Compound, Space group, Case, Method, Volume per atom [Å^3/atom], expt.
C40H24S2, P-1, P = 3 GPa, rVV10, 8.8, "C40H24S2 (P-1) at ambient pressure: volume 10.57 Å³/atom (200 K, diffraction)"